Calculated properties

- AlBeGaO₄ (Imma, #74): r²SCAN calculated density 4.70 g/cm^3, decomposition energy (negative if stable) 89 meV atom⁻¹, E_coh 5.78 eV atom⁻¹
- AsGePt₂Se₂(001) surface (P2₁, #4): the study of adsorption in HSE06+D4 (starting from r2SCAN's structures) ΔE_ads of H (HSE06-D4) -0.35 eV, ΔE_ads of S (HSE06-D4) 0.54 eV, E_ads(H) − E_ads(S) (HSE06+D4) -0.89 eV
- BeCN₂ (Pmma, #51), neutral Be-site vacancy: r²SCAN total magnetic moment change ΔM upon vacancy formation 0.00 μ_B
- La₂O₅Zr (Pnma, #62): r²SCAN ΔEf -3.74 eV atom⁻¹
- GeMg₇NaO₃₂V₁₅ (P1, #1): r2SCAN+U net magnetization 0.04 μ_B/atom
- MoSc₂Si₂ (P4/mbm, #127): r²SCAN bulk elastic modulus 134 GPa
- Ca2WTeO8 (P2/c): DD-RSH-CAM with spin-orbit coupling calculated DD-RSH-CAM direct–fundamental gap difference Eg,dir − Eg 0.18 eV
- Ba₂HgTe₂ (P4/nmm, #129): r2SCAN+rVV10 bulk elastic modulus 29 GPa
- Hf₄Mg₃O₁₆Zn₅ (P2, #3): revTPSS V/N 11.8 Å³/atom
- β-InSe: vdW-DF3-opt2 ΔEf -0.48 eV atom⁻¹ [experimental value: InSe (phase not stated): formation enthalpy -28.2 kcal/mol (298 K, combustion calorimetry)]
- Bi₃In₇S₁₈SbTl (Pm, #6): HSE06+D3 calculated VBM–CBM gap 0.77 eV
- As₂Hf₂Na₂O (I4/mmm, #139): r²SCAN shear modulus 21 GPa, elastic modulus (E) 57 GPa
- Bi₃Mn₄Ni (P2/m, #10): r²SCAN calculated density 8.24 g/cm^3, decomposition energy (negative if stable) 145 meV atom⁻¹, E_coh 3.01 eV atom⁻¹, total density of states (TDOS) at EF 0.48 per eV per atom
- B₂Cu₅Ge₃₁Ni₂₇ (Pm, #6): r²SCAN ΔEf -0.15 eV atom⁻¹
- Nb₄O₁₂Sr₃ (Im3̄, #204): r²SCAN bulk elastic modulus 185 GPa
- Au₂B₂Ir₃ (P6₃/mmc, #194): r²SCAN ΔEf -0.10 eV atom⁻¹
- V₃₀SnC₃₀H (R3̄, #148): a learned potential, on a structure that the potential relaxed and DFT didn't volume after relaxation with a machine-learning interatomic potential instead of DFT 9.00 Å³/atom, ΔEf with both energy and relaxation from an ML potential instead of DFT -0.383 eV atom⁻¹, machine-learned force field energy above the hull of competing phases (MLFF-optimised geometry, not optimised by DFT) 135 meV atom⁻¹
- O₃RhSc (Ibca, #73): r²SCAN V/N 11.4 Å³/atom
- Na2Zr6O6N3 (P-31m): r²SCAN bulk elastic modulus 117 GPa
- COSc₂(101̄0) surface (P6̄m2, #187): r²SCAN specific surface energy 1.39 J/m^2
- Se₅TeW₃ (Cm, #8): r2SCAN+rVV10 V/N 21.7 Å³/atom
- BrSSb (Pnma, #62): derived from HSE06, and from the study of doping limits (r2SCAN+rVV10, against HSE06's band edges) doping-limit window width 1.42 eV
- Ga₃GeNi₄ (Im3̄m, #229): r²SCAN net magnetization 0.00 μ_B/atom
- FNaO₆Sr₆ (P1, #1): PBEsol bulk elastic modulus 79 GPa
- Fe₄GaZn (C2/m, #12): r²SCAN V/N 12.2 Å³/atom
- CdF₆Ni(011̄2) surface (R3̄, #148): HSE06, as a correction to r2SCAN+rVV10 HSE06-calculated ionization energy (IE) 11.32 eV, depth of the HSE06 conduction band edge below the vacuum level at the most stable surface 7.34 eV
- Ba2PI (R-3m): the study of doping limits (r2SCAN, against HSE06's band edges) E_pin(p-type) − E_VBM 0.45 eV, n-type doping limit below the CBM -0.86 eV, larger of the n-type and p-type doping limits 0.45 eV
- Ba₂F₂HgLiPS(120) surface (P222₁, #17): r²SCAN specific surface energy 0.52 J/m^2
- Ag₂GeRaS₄ (P3₁21, #152): r2SCAN+rVV10 calculated density 5.41 g/cm^3, decomposition energy (negative if stable) -25 meV atom⁻¹, E_coh 3.95 eV atom⁻¹
- Al4CO4 (Cmc21): r2SCAN+rVV10 ΔEf -2.50 eV atom⁻¹ [experimental value: formation enthalpy -2303 kJ/mol (powder, 298.15 K, vapour pressure measurements)]
- Mg₅N₈Tc₂ (P1, #1): r²SCAN net magnetization 0.00 μ_B/atom
- AgIrMn₂(001) surface (P4/mmm, #123), slab: large: RPBE (remark: relaxed again to a volume 8% larger than its try's) DFT (RPBE) adsorption energy for H* -0.26 eV, DFT (RPBE) adsorption energy for N* -0.96 eV, difference in energy of adsorption (H minus N) at the GGA-RPBE level 0.70 eV